According to GW (G₀W₀@r2SCAN), In3GaP3As (Amm2) (+3% biaxial strain in the (001) plane) has a calculated band gap of 0.9 eV.
According to optPBE-vdW, BaCuGa3 (I4mm) (using the BaCuSn3 cell parameters) has a calculated band gap of 0.0 eV.
At the DFT-HSE06 level, HfMo5Ga2 (P-4m2) shows a calculated band gap of 0.0 eV.
At the DFT-r2SCAN level, Ga2BAs3 (I-4m2) shows a calculated band gap of 0.9 eV.
According to DFT-r2SCAN, Ga3PSb2 (I-4m2) (at p = 1 GPa) has a calculated band gap of 0.5 eV.
At the RS-DDH+SOC level, In3AlP2As2 (P3m1) (-4.5% strain along the [1-100] axis, no transverse cell relaxation) shows a calculated band gap of 0.9 eV.
According to WC, TiCo5S6 (P-31m) has a calculated band gap of 0.0 eV.
According to vdW-DF2, TiCo2ZnGe2 (P-3m1) (using the ScCo2ZnGe2 cell parameters) has a calculated band gap of 0.0 eV.
At the DFT-HSE06 level, Ba3SnTe4 (Pm-3m) shows a calculated band gap of 1.3 eV.
According to HISS, Be2Cd2STe3 (Pmm2) (using the Be2Hg2STe3 cell parameters) has a calculated band gap of 2.3 eV.
At the DFT-r2SCAN level, TaCuGe (P63/mmc) shows a calculated band gap of 0.0 eV.
At the optB88-vdW level, Y2ScRh3Ni3In3 (Imm2) (+1% biaxial strain in the (010) plane, other dimensions held) shows a calculated band gap of 0.0 eV.
At the DFT-HSE06 level, CdSc4C2S (P-6m2) (using the MgSc4C2S cell parameters) shows a calculated band gap of 0.0 eV.
According to DFT-r2SCAN, HgZnSeTe (R3m) has a calculated band gap of 0.0 eV.
According to M06-SX, Pb2ZnO2Br2 (C2/m) has a calculated band gap of 3.5 eV.
At the DFT-HSE06 level, Ta3Zr2CN4 (P3m1) shows a calculated band gap of 0.0 eV.
At the DFT-HSE06 level, PbCd2ZnSe4 (Pm) shows a calculated band gap of 1.3 eV.
At the DFT (LDA) level, K2HgBr3Cl (Cm) (remark: doubtful: it relaxed to a cell whose proportions differ from the given one's by over 8%) shows a calculated band gap of 1.8 eV.
According to HSE06@PBE, Rb2HgO2 (I4/mmm) has a calculated band gap of 3.7 eV.
According to DD-r2SCANH, TlGaSSe (C2/m) (+1.5% uniaxial deformation along [100]) has a calculated band gap of 1.0 eV.
According to GLLB-SC, delafossite copper aluminum oxide (R-3m) (-2% uniaxial deformation along [0001]) has a calculated band gap of 3.6 eV.
According to DFT-HSE06, CaMg2CdO4 (Cmmm) (+3% biaxial strain in the (001) plane) has a calculated band gap of 3.5 eV.
According to DFT-PBEsol, LuAgOSe (P4/nmm) has a calculated band gap of 0.9 eV.
According to r2SCAN+rVV10, CaNi2Cd (R-3m) has a calculated band gap of 0.0 eV.
According to vdW-DF-C09, YCuZn5 (P4/mmm) has a calculated band gap of 0.0 eV.
According to optB88-vdW, hexagonal-diamond germanium (P63/mmc) has a calculated band gap of 0.0 eV.
According to DFT-HSE06, Sc3Sb2S (Immm) (on the lattice of Sc3As2S) has a calculated band gap of 0.0 eV.
According to DFT-HSE06, cadmium orthosilicate (Cd2SiO4) (I-42m) has a calculated band gap of 3.4 eV.
According to HISS, ordered Al1.5Ga0.5O3 (Pc) (+2% strain along the [010] axis, no transverse cell relaxation) has a calculated band gap of 7.3 eV. Experiment gives Al1.5Ga0.5O3 (alloy, R-3c) a band gap of 7.88 eV (film, XPS energy-loss onset).
According to DFT-HSE06, Na2TiCrS4 (P2/m) (remark: doubtful) has a calculated band gap of 1.4 eV.
At the optPBE-vdW level, CuNiSn4 (R-3m) shows a calculated band gap of 0.0 eV.
At the r2SCANh+SOC level, BaZrP2O8 (P-3m1) shows a calculated band gap of 5.5 eV.